DFT (r2SCAN) gives rhombohedral K4Li3Tl2Ga3F18 (space group R-3m, no. 166) an E_form of -2.94 eV/atom.
Experiment gives LaNi2Al3 (Cmcm) a volume of 17.06 Å³/atom (diffraction). DFT (r2SCAN) gives hexagonal intermetallic LaNi2Al3 (space group P6/mmm, no. 191) a V/N of 16.8 Å³/atom.